Simulation summary

When LiSc2Rh3 (P-3m1, No. 164) is calculated with r²SCAN, the bulk modulus is 133 GPa.

We ran HSE06 on O3-NaRhO2 and found that its computed band gap is 3.22 eV. When it is measured, the band gap is 1.8 eV (298 K, UV-vis diffuse reflectance).

We ran r2SCAN+rVV10 on the NbZnAl2 (212) surface (P4/mmm, No. 123) and found that its work function is 4.40 eV.

We ran GGA-PBEsol on Ti6N5 (C2/m, No. 12) and found that its magnetic moment is 0.00 μB/atom.

We ran r²SCAN on Mg6Ag3Cd (P21/m) and found that its formation energy is -0.15 eV/atom.

We ran r²SCAN on CdNb15N16 (Fmm2) and found that its formation energy is -1.17 eV/atom.

We ran r²SCAN on Cu2ZnGeSe2S2 (Pmn2_1, No. 31) (remark: no self-trapped carrier was found) and found that its hole self-trapping energy is 0.00 eV.

We ran DD-r2SCANH with spin-orbit coupling on α-arsenic(III) selenide and found that its computed band gap is 2.08 eV. As measured, it has an optical gap of 2.0 eV (monoclinic, single crystal, 10 K, direct-transition fit to absorption edge).